Simulation summary

aluminium antimonide
functional: r2SCANh
incompressibility: 57 GPa
lab value: bulk modulus 58.2 GPa

rutile-type chromium(IV) oxide
functional: vdW-DF2
net magnetic moment μ: 0.7 Bohr magnetons per atom
lab value: saturation moment per atom 0.69 μB (rutile)